Calculated properties

barium ruthenium antimonide (BaRu2Sb2) in I4/mmm, compare: mixture by LDA -> volume in the local-density approximation 22.83 Å³/atom, LDA formation energy -0.428 eV atom⁻¹
Li3Cu2SbO6 in C2/c, compare: mixture by LDA -> volume in the local-density approximation 9.26 Å³/atom, LDA formation energy -1.642 eV atom⁻¹, highest LDA on-site magnetic moment 0.00 Bohr magnetons
V3CAs in Cmcm, compare: mixture by LDA -> volume in the local-density approximation 11.44 Å³/atom, LDA formation energy -0.608 eV atom⁻¹; vs observed: volume 12.21 Å³/atom (diffraction)
Li6PbSi in P4/mmm, compare: mixture by LDA -> volume in the local-density approximation 15.21 Å³/atom, LDA formation energy -0.329 eV atom⁻¹